{"formula": "lanthanum lutetium oxide (LaLuO3)", "sg": "P3m1", "xc": "PBE", "remark": "doubtful", "hole effective mass (harmonic mean over directions) [mₑ]": 1.138}
{"formula": "chromium sulfur bromide (CrSBr)", "case": "2D sheet, +2.4% in-plane uniaxial strain perpendicular to the shortest lattice vector", "xc": "WC", "maximum site-projected spin moment [μB]": 3.263}
{"formula": "NbO8Zr3", "sg": "Pmm2", "xc": "SevenNet-0 (machine-learned potential)", "G_VRH [GPa]": 46.05, "Young's modulus (Voigt–Reuss–Hill average) [GPa]": 124.6, "Hill-averaged Poisson ratio": 0.353, "longitudinal sound speed in the polycrystalline material [km/s]": 5.858, "transverse elastic wave velocity in the polycrystal [km/s]": 2.791, "Debye temperature (elastic) [K]": 413.2}
{"formula": "C5Hf8", "sg": "R-3m", "xc": "AM05", "theoretical VBM–CBM gap [eV]": 0.00}
{"formula": "Ge5N8Si", "sg": "Pm", "case": "uniaxial strain ε = -0.5% along [010]", "xc": "PBEsol", "energy difference ΔE with respect to the unstrained lattice [meV per atom]": 0.402, "uniaxial tensile stress (negative in compression) [GPa]": -1.974}
{"formula": "orthorhombic NiGe", "sg": "Pnma", "case": "-3% biaxial strain in the (010) plane", "xc": "PBE", "volume [Å³ per atom]": 13.4, "lab value": "unstrained NiGe (Pnma): volume 13.40 Å³/atom (diffraction)"}
{"formula": "MgGeN2", "sg": "R-3m", "case": "+1.6% uniaxial strain along [0001], other dimensions held", "xc": "PBE", "softest optical mode frequency at q = 0 (negative if unstable) [cm⁻¹]": 193.7, "average high-frequency dielectric constant": 6.473, "direction-averaged n(0)": 2.544, "double refraction (ne − no)": -0.203}
{"formula": "In5GaAs6", "sg": "Cm", "case": "+3.6% biaxial strain in the (001) plane", "xc": "HSE06", "remark": "doubtful: the step to a band edge, which was taken from another method's bands, may not hold here", "theoretical VBM–CBM gap [eV]": 0.17}
{"formula": "BeCd3Zn2S6", "sg": "P3m1", "xc": "LDA", "hole effective mass (harmonic mean over directions) [mₑ]": 0.402}
{"formula": "MoReS2Te2", "sg": "P3m1", "xc": "r2SCAN", "DOS within ~0.2 eV of EF [states/eV per atom]": 0.409}
{"formula": "Co2Cu3Ni3", "sg": "P-4m2", "xc": "PBE", "remark": "doubtful: it includes the strain energy of another functional's geometry", "formation energy [eV atom⁻¹]": 0.10}
{"formula": "B2C2MnPd3", "sg": "P-6m2", "xc": "PBE", "DOS within ~0.2 eV of EF [states/eV per atom]": 0.350, "degree of spin polarisation around EF [%]": 7.41, "maximum site-projected spin moment [μB]": 1.699}
{"formula": "body-centered tetragonal zinc(II) oxide", "case": "+3% (001) biaxial strain", "xc": "PET-MAD-S 1.6 (machine-learned potential)", "energy difference ΔE with respect to the unstrained lattice [meV per atom]": 9.728, "average in-plane stress (σxx + σyy)/2 (tensile > 0) [GPa]": 4.309}
{"formula": "AlGaN2", "sg": "Cm", "xc": "HSE06@PBE", "theoretical minimum vertical band gap [eV]": 4.270}
{"formula": "CaTaO3", "sg": "Pm-3m", "xc": "PBE", "incompressibility [GPa]": 189}
{"formula": "aluminum (Al)", "sg": "I4_1/amd", "xc": "LDA", "volume [Å³ per atom]": 18.5, "lab value": "Al (Fm-3m): volume 16.41 Å³/atom (diffraction)"}
{"formula": "KScBr4", "sg": "Cmmm", "case": "+3% shear strain between [001] and [100]", "xc": "LDA", "remark": "doubtful", "electron effective mass [mₑ]": 1.42}
{"formula": "Si3Ge5", "sg": "P-43m", "xc": "PBEsol", "theoretical minimum vertical band gap [eV]": 0.447}
{"formula": "AgGaSeTe", "sg": "Cc", "case": "+2.4% equibiaxial strain in (001), other strain components zero", "xc": "GLLB-SC", "hole effective mass (harmonic mean over directions) [mₑ]": 0.144}
{"formula": "ferroelectric lithium tantalate", "case": "+1.2% (11-20) biaxial strain", "xc": "PBEsol", "lattice strain Δd/d0 of the (11-20) planes [%]": -0.704}
{"formula": "t-tellurium", "case": "-1% (0001) biaxial strain", "xc": "PET-OMat-S (machine-learned potential)", "energy difference ΔE with respect to the unstrained lattice [meV per atom]": 0.759, "average in-plane stress (σxx + σyy)/2 (tensile > 0) [GPa]": -0.324}
{"formula": "Si2TiZr", "sg": "Pmn2_1", "case": "-2.4% (001) biaxial strain", "xc": "PBE", "volume [Å³ per atom]": 15.8}
{"formula": "Ga2InN3", "sg": "P6_3mc", "case": "uniaxial strain ε = +2% along [11-20]", "xc": "r2SCAN", "energy difference ΔE with respect to the unstrained lattice [meV per atom]": 3.422, "uniaxial tensile stress (negative in compression) [GPa]": 4.418}
{"formula": "BeSeTeZn", "sg": "P3m1", "xc": "PET-MAD-S 1.6 (machine-learned potential)", "G_VRH [GPa]": 31.06, "Young's modulus (Voigt–Reuss–Hill average) [GPa]": 78.60, "c11 [GPa]": 93.14, "c12 [GPa]": 36.20, "c13 [GPa]": 29.06, "c33 [GPa]": 130.4}